DFT results

r2SCAN+rVV10 gives a (11-20)-oriented trigonal NbKTe2 surface (No. 157) (remark: may be polar) a γ_surf of 0.51 J/m2.

r²SCAN predicts that Lu2BeS4 (Pnma) has a compression modulus of 78 GPa.

r2SCAN+rVV10 gives hexagonal CsHf12Ga3C6Bi6 (No. 189) an atomic volume of 21.6 Å3/atom.

r²SCAN predicts that the (100) surface of RhNbO4 (I41md) has an ionisation energy of 6.29 eV.

HSE gives CoSc10AlTa2Nb10O48 (P1) a theoretical band gap Eg of 3.26 eV.

r2SCAN+rVV10 predicts that cubic In2ZnSe4 (No. 227) has an atomic volume of 24.6 Å3/atom. In the lab, In2ZnSe4 (I-4) shows a volume of 26.60 Å³/atom (diffraction).

r²SCAN predicts that calcium ferrite-type TiScNaO4 has a magnetic moment per atom of 0.00 μB per atom.

r²SCAN gives trigonal CdBi2O6 (No. 150) a formation energy per atom of -0.99 eV/atom.